When Au1 Pb4 Pd1 (space group #125) is calculated with DFT (r2SCAN), the volume is 25.1 Å³/atom.
We ran DFT (r2SCAN) on Br4 Cl1 Ta1 (space group #2) and found that its volume is 32.8 Å³/atom.
When post-titanite CaGe2O5 is calculated with DFT (r2SCAN), the volume is 10.8 Å³/atom. In experiments on CaGe2O5 (P1), the volume is 11.28 Å³/atom (diffraction).
When Ho3Pt7Ge4 (space group C2/m) is calculated with DFT (r2SCAN), the volume is 17.6 Å³/atom.
We ran hybrid DFT (HSE06) on Ba1 Hf2 O6 Pb1 (space group #44) and found that its volume is 14.5 Å³/atom.
When P1 S2 Zr2 (space group #166) is calculated with DFT (r2SCAN), the volume is 21.7 Å³/atom.
When Y6O (space group Pnma) is calculated with DFT (r2SCAN), the volume is 27.9 Å³/atom.
We ran r2SCANh on ScGaO3 (space group C2/m) and found that its volume is 11.7 Å³/atom.
We ran hybrid DFT (HSE06) on Zn2GeO4 (space group Imma) and found that its volume is 10.5 Å³/atom. Experimentally, Zn2GeO4 (R-3) has a volume of 13.41 Å³/atom (diffraction).
We ran DFT (r2SCAN) on orthorhombic bismuth metasilicate (space group #36) (ISPIN = 1) and found that its volume is 14.0 Å³/atom.
We ran DFT (r2SCAN) on Cd1 O4 Ra3 (space group #167) and found that its volume is 21.2 Å³/atom.
When K1 Li1 Se1 (space group #129) is calculated with DFT (r2SCAN), the volume is 24.4 Å³/atom. As measured, it has a volume of 24.62 Å³/atom (diffraction).
When Bi1 In1 Te1 (space group #164) is calculated with r2SCAN+rVV10, the volume is 36.5 Å³/atom.
We ran r2SCAN+rVV10 on Rh2 Se3 (space group #60) and found that its volume is 18.1 Å³/atom.
We ran DFT (r2SCAN) on Cs2 Mo3 O10 (space group #15) and found that its volume is 19.5 Å³/atom.
We ran DFT (r2SCAN) on CuBeGaSe3 (space group I-42d) and found that its volume is 20.2 Å³/atom.
We ran DFT (r2SCAN) on Co7 Fe3 (space group #12) and found that its volume is 11.2 Å³/atom.
When Cu2 O5 V1 (space group #12) is calculated with r2SCAN+U, the volume is 13.0 Å³/atom.
When H1 In2 Ti6 (space group #225) is calculated with DFT (r2SCAN), the volume is 16.2 Å³/atom.
When K1 La1 Nb1 O6 Ti1 (space group #216) is calculated with DFT (r2SCAN), the volume is 12.5 Å³/atom.
When Ca2YO3 (space group Immm) is calculated with DFT (r2SCAN), the volume is 13.7 Å³/atom.
We ran r2SCAN+U on Cu2 Mg1 O8 V2 (space group #2) and found that its volume is 11.8 Å³/atom. When Cu2 Mg1 O8 V2 (P21/c) is measured, the volume is 11.92 Å³/atom (diffraction).
When Hg1 In4 Te3 (space group #215) is calculated with HSEsol, the volume is 36.9 Å³/atom.
When Au1 La1 O2 (space group #194) is calculated with DFT (r2SCAN), the volume is 19.4 Å³/atom.